Simulation summary

BaLu₂Se₃ (P3̄m1) by PBEsol+SOC -> mean density of states in a window of roughly ±0.2 eV centred on E_F 0.417 states/eV per atom
NdRh₂Pt₃ (Cmmm) by r2SCAN-L (remark: doubtful) -> mean density of states in a window of roughly ±0.4 eV centred on E_F 0.855 states/eV per atom
TiMo₂VSi₄ (Pmm2) by r2SCAN meta-GGA -> formation energy per atom -0.30 eV atom⁻¹
ZrNbGa₄ (F4̄3m) by GGA-PBEsol -> formation energy per atom -0.37 eV atom⁻¹
Mo₃TiC₂Sn₂ (P3m1) by r2SCAN meta-GGA -> calculated E_g 0.00 eV
Ba₄Sn₂SeS₇ (P1) by optB88-vdW -> formation energy per atom -1.61 eV atom⁻¹
Sc3Al3N2O6 (C2/m) by r2SCAN+D3(BJ)-ATM -> m_e* 0.88 m_0
MgAl₂SnO₆ (P3̄m1) by DFT-LDA -> calculated E_g 0.22 eV
Co₃Ag₂Ni₃ (P3m1) by GGA-PBEsol -> lowest optical phonon frequency at Γ (imaginary shown as negative) 38.95 cm^-1
Co₂HfSi₂ (I4/mmm), -1% biaxial strain parallel to (110) by PET-OMat-S (machine-learned potential) -> strain-induced change in total energy 3.204 meV/atom, mean in-plane stress (negative in compression) -3.926 GPa
MgCd₂ZnS₂O₂ (Pm) by PBE0-1/3 -> mean atomic volume 17.9 Å^3/atom
In2GaAl3N6 (P31m) by r2SCAN meta-GGA (remark: without LO-TO splitting) -> highest Γ-point phonon frequency 727 cm^-1
LiAgGa₂S₄ (I4̄) by HSE06+BSE -> n(589 nm) with excitonic effects 2.580
ordered Ge₀.₂₅Si₀.₇₅ (P4̄m2), +2.4% [100] uniaxial strain by r2SCAN meta-GGA -> lattice parameter c 10.88 Å, D_calc 3.103 g/cc, average nearest-neighbor distance 2.377 Å, d_min(Si–first shell) 2.362 Å, d_max from Si to its first coordination shell 2.416 Å, average strain perpendicular to the loading direction -0.466 %
Ga₂O₃ (R3m) by PBEsol+D3(BJ) -> calculated direct gap E_g,dir 1.966 eV [experiment: Ga2O3 (β, C2/m): smallest direct gap = 4.9 eV (ARPES)]
La₃C (R3̄m), using the Y₃C cell parameters by r2SCAN meta-GGA -> product of resistivity and electron mean free path in the ab plane 13.42 10⁻¹⁶ Ω m², product of resistivity and electron mean free path along the c direction 12.46 10⁻¹⁶ Ω m²
Sr₆ZrO₈ (Fm3̄m) by r2SCAN+rVV10 (remark: doubtful: it includes the strain energy of another functional's geometry) -> formation energy per atom -3.25 eV atom⁻¹
Zr₂Ta₂Pt (I4/mmm) by GGA-PBEsol (remark: without LO-TO splitting) -> highest Γ-point phonon frequency 217 cm^-1
RbKZnO₂ (I4mm) by HSE06 hybrid DFT -> calculated E_g 3.43 eV
ordered Ba₀.₅Sr₀.₅O (P4/mmm) by SCAN (remark: doubtful: it includes the strain energy of another functional's geometry) -> energy relative to the composition-weighted average of BaO and SrO in their Fm3̄m forms 59.74 meV/atom
OsPt₅ (Cmmm) by PET-OMat-S (machine-learned potential) -> lowest optical phonon frequency at Γ (imaginary shown as negative) 92.06 cm^-1
YTeBr (Pmmn), +2% biaxial strain parallel to (001) by HSE06+D3 -> d_max from Y to its first coordination shell 3.105 Å, strain perpendicular to the (001) plane -1.052 %
GeSe₂ (P3₁21) by GGA-PBEsol -> formation energy per atom -0.15 eV atom⁻¹ [experiment: GeSe2 (P21/c): formation enthalpy = -102 kJ/mol (by combustion calorimetry in fluorine)]
Cr₃Si (Fm3̄m), -0.8% [001] uniaxial strain by GGA-PBEsol -> calculated E_g 0.00 eV [experiment: unstrained Cr3Si (A15, Pm-3n): band gap = 0 eV (metallic, no gap)]
Sr₂SnO₄ (Cmce) by HSE06 hybrid DFT (remark: without LO-TO splitting) -> highest Γ-point phonon frequency 768 cm^-1
CsLi₂Sb (R3̄m) by HSE12 (remark: without LO-TO splitting) -> highest Γ-point phonon frequency 377 cm^-1
TiPdCu₂ (Pmmn) by GGA-PBEsol -> Debye temperature derived from elastic moduli 359.8 K
ordered Mo₀.₅W₂.₅Co (P4̄m2) by HSE12s -> magnetic moment per atom 0.74 μB/atom
In₄GaAl₃P₈ (P4̄m2) by M08-HX -> calculated E_g 4.04 eV
In2Al2SbAs3 (P-4m2), -1.5% uniaxial strain along [001] by vdW-DF3-opt2 -> mean atomic volume 27.2 Å^3/atom
NiPt₅Cu₄Ga₂ (C2/m) by MACE-MPA-0 (machine-learned potential) -> mean atomic volume 13.8 Å^3/atom
CdGe₂ (R3̄m) by HSEsol+SOC -> calculated E_g 0.00 eV